First-principles data

C20H46N2O2Zn2 in P-1 | HSE06+D3 | cell volume per atom 8.2 Å3/atom [measured: volume = 8.55 Å³/atom (100 K, diffraction)]
Cd3Mg3SSe5 in P3m1, trigonal | WC | me* 0.13 m0
Si2CAs4 in Aea2, orthorhombic | PET-OMat-S (machine-learned potential) | cell volume per atom 24.2 Å3/atom
Hg2ZnSTe2 in I-4m2, tetragonal | PET-MAD-S 1.6 (machine-learned potential) | frequency of the lowest Γ-point optical mode (negative values denote imaginary frequencies) 32.22 cm-1
Ti4AlN3 in P63/mmc, +2.4% biaxial strain in the (0001) plane | DFT-PBEsol | ε⊥ (normal to the (0001) plane) -1.359 %
Hf3ZrC3N in Amm2, orthorhombic | DFT-r2SCAN | cell volume per atom 12.4 Å3/atom
Hf4ZrS9Se in P3m1, trigonal | HSE06+D3 | calculated lowest direct bandgap 1.858 eV | orientationally averaged effective hole mass (harmonic average) 0.318 m0
SnGe4Se5 in C2/m, monoclinic, +0.5% uniaxial strain parallel to [100] | MACE-MPA-0 (machine-learned potential) | E_strained − E_unstrained 0.080 meV per atom | tension-positive uniaxial stress 0.220 GPa
Fr4MgP2 (francium magnesium phosphide) in R-3m, rhombohedral | DFT-r2SCAN | cell volume per atom 48.5 Å3/atom
Sn2SeTe, nanosheet, ε_biax = +1% in plane | HSE12s | calculated band-gap energy 1.30 eV
CdZn3Te4 (cadmium zinc telluride) in I-42m, tetragonal | DD-RSH-CAM | calculated lowest direct bandgap 2.240 eV
BaMgAgGa in R3m | r²SCAN+D3(BJ) | density of states N(E) averaged over approximately EF ± 0.2 eV 0.600 states/eV per atom | mean carrier speed at the Fermi energy 3.618 10⁵ m/s
Hg6S2SeTe3 in C2/m, monoclinic, constrained to the Pb6S2SeTe3 lattice | DFT-r2SCAN | density of states N(E) averaged over approximately EF ± 0.4 eV 0.514 states/eV per atom
Ba2SrIrS6 (barium strontium iridium sulfide) in Fm-3m, cubic | MS2 (remark: doubtful: a missing or small moment may come from starting with too little spin, or none) | calculated band-gap energy 0.00 eV
MnZr3O (manganese zirconium oxide) in Cmcm, orthorhombic | DFT-PBEsol | Debye temperature ΘD from the average sound velocity 456.4 K
Au2HfSe3 (gold hafnium selenide) in C2/m, monoclinic | PET-OMat-S (machine-learned potential) | compression modulus 25 GPa
TiWPt2Al4 intermetallic in Pmm2, orthorhombic, under biaxial strain of -2% in the (001) plane | EAM (force field) (remark: doubtful: it relaxed to a cell whose proportions differ from the given one's by over 8%) | cell volume per atom 16.2 Å3/atom
LiGeBiS3 in P3m1, trigonal | DFT-PBEsol | c13 28.89 GPa | c33 72.59 GPa | c44 25.45 GPa | VRH Poisson's ratio 0.261
Cs4Au2AsP in Amm2, orthorhombic | DFT-r2SCAN | orientationally averaged effective hole mass (harmonic average) 0.896 m0
Rh3MnAs4 (rhodium manganese arsenide) in Pm, monoclinic | AM05 | total magnetic moment per atom 0.12 μB per atom
MgLaNi2Al2 intermetallic in P-3m1, trigonal | vdW-DF-cx | density of states N(E) averaged over approximately EF ± 0.2 eV 0.665 states/eV per atom
Ag15P4S16Cl3 in I-43d, cubic, under biaxial strain of -3% in the (110) plane | DFT-r2SCAN (remark: doubtful: the cells may differ in a second way, such as a distortion that only some of them made, so their differences needn't come from the stated change) | cell volume per atom 21.3 Å3/atom [measured: unstrained Ag15P4S16Cl3 (I-43d): volume = 21.49 Å³/atom (diffraction)]
In6S4Se2Te3 in Cm | rev-vdW-DF2 | In-site bond length averaged over the 6 nearest neighbours 2.873 Å
diiron boride (Fe2B) in I4/mcm, tetragonal, under biaxial strain of -2.4% in the (001) plane | r²SCAN+rVV10 | density of states N(E) averaged over approximately EF ± 0.2 eV 0.429 states/eV per atom | electron spin polarization in an energy window around EF -34.53 % | highest spin moment of any atom 2.390 Bohr magnetons [measured: unstrained Fe2B (tetragonal CuAl2-type, I4/mcm): ordered moment = 1.9 μB (for Fe)]
Na2HgSiSe3Te in Cm, monoclinic | PET-MAD-S 1.6 (machine-learned potential) | Hill shear modulus 10.69 GPa | Hill Young's modulus EH 28.15 GPa | VRH Poisson's ratio 0.317 | polycrystalline longitudinal sound velocity 2.898 km/s | isotropic aggregate VS 1.502 km/s | Debye temperature ΘD from the average sound velocity 164.8 K
PtAg3 intermetallic in I4/mmm, tetragonal | DFT-r2SCAN | formation energy -0.01 eV per atom
Pb6Hg2TeSSe6 in I4mm, tetragonal | DFT (LDA) | density of states N(E) averaged over approximately EF ± 0.4 eV 0.242 states/eV per atom
Nb2WMo in Fm-3m | DFT-HSE06 | cell volume per atom 16.5 Å3/atom
germanium carbide (GeC) in R3m, rhombohedral, constrained to the SiC lattice | DFT-r2SCAN | me* 0.39 m0
carbon ditelluride (CTe2) in Pbcn, orthorhombic | HSE06+D3 | cell volume per atom 38.6 Å3/atom
TaNbO5 (tantalum niobium oxide) in P4/nmm, tetragonal | DFT-r2SCAN | Hill shear modulus 48.43 GPa | Hill Young's modulus EH 127.9 GPa | c11 212.9 GPa | c12 106.4 GPa | c13 73.97 GPa
Rb3Na3Cd6AsP5 in P31m, trigonal | PET-OMat-S (machine-learned potential) | cell volume per atom 27.5 Å3/atom